DFT results

Crystal; Space group; Case; measured; Functional; Remark; V/N [Å³/atom]
LiNbO3-type zinc metatitanate; -; +0.5% uniaxial strain along [1-100]; -; rigid-ion Morse (force field); -; 10
Cu2CdSnO4; I4mm, no. 107; at 15 GPa; -; rev-vdW-DF2; -; 11
Ru2Ni2SiGe; P3m1, no. 156; -; -; PET-OMat-S (machine-learned potential); -; 13
CdZn4S4Te; R3m; -1% biaxial strain in the (0001) plane; -; PET-OMAD-S (machine-learned potential); -; 22
AgIn2Sn2; I4mm, no. 107; -1.5% biaxial strain in the (001) plane; -; PBEsol; -; 24
GeSb2Se2Te2; I-4m2, no. 119; -; -; PBEsol; -; 28
Cs3K3MnO4; P6_3mc, no. 186; -; -; PBE+U; -; 24
In6Ga2Te7S; Amm2, no. 38; +1% uniaxial strain along [100]; -; r²SCAN; -; 31
CuBiPI; R3m, no. 160; -; -; PET-OMat-S (machine-learned potential); -; 27
SnSi7C8; P3m1, no. 156; -; -; PBE; -; 11
rock-salt indium(III) antimonide; Fm-3m, no. 225; -; InSb (F-43m): volume = 33.98 Å³/atom (diffraction); PET-MAD-S 1.6 (machine-learned potential); -; 28
W5Ta; Cmmm; -; -; PBEsol; -; 16
Pb2ScNbO6; P4/mmm; -; -; PET-OMAD-S (machine-learned potential); -; 13
Li4ZnCd3As4; P-43m; at 4 GPa; -; WC; -; 18
indium(III) phosphide; -; -; volume = 25.03 Å³/atom (diffraction); GFN1-xTB (tight binding); -; 27
Fe3Cu2Zn8; I-42m; -; -; PBE; -; 14
Mg2Zn3O5; Imm2, no. 44; +1% biaxial strain in the (010) plane; -; MACE-MPA-0+D3(BJ) (machine-learned potential); -; 12
Ga2InN3; P-3m1, no. 164; -; -; PBE; -; 11
Na2WO4; Fd-3m; -1.5% uniaxial strain along [111]; unstrained Na2WO4 (Fd-3m): volume = 13.59 Å³/atom (298 K, diffraction); PBEsol; -; 13
Co6AsP; C2, no. 5; -; -; PET-OMat-S (machine-learned potential); -; 11
AlB3N4; Pmm2, no. 25; -; -; GFN1-xTB (tight binding); doubtful: it relaxed to a cell whose proportions differ from the given one's by over 8%; 12
HgZnSeTe; R3m; -2% biaxial strain in the (10-10) plane; -; PET-MAD-S 1.6 (machine-learned potential); -; 28
Mg3Bi; Pm-3m, no. 221; -; -; LDA; -; 23
WMoO6; P2_1, no. 4; -1% biaxial strain in the (001) plane; -; r²SCAN; -; 14
Sc2InAl2N5; Immm; at 6 GPa; -; SevenNet-l3i5 (machine-learned potential); -; 11
calcite-type cobalt(II) carbonate; -; +3% uniaxial strain along [0001]; unstrained CoCO3 (R-3c): volume = 9.37 Å³/atom (diffraction); PBE; -; 10
Hf2Zr2Ti3N7; R3m, no. 160; +1.5% biaxial strain in the (0001) plane; -; LDA; -; 11
LiBiO3; R-3; -; -; PBEsol; -; 12
Zr2TiMoN4; I-4m2; +1% biaxial strain in the (001) plane; -; PBEsol; -; 11
Mg3Y2Sb4; P-43m, no. 215; -; -; r²SCAN; -; 35
HfNb2TiO8; Cmm2, no. 35; -; -; MACE-MPA-0 (machine-learned potential); -; 12
NiSi2; Fm-3m; -2% uniaxial strain along [110]; unstrained NiSi2 (Fm-3m): volume = 13.17 Å³/atom (diffraction); GFN1-xTB (tight binding); -; 15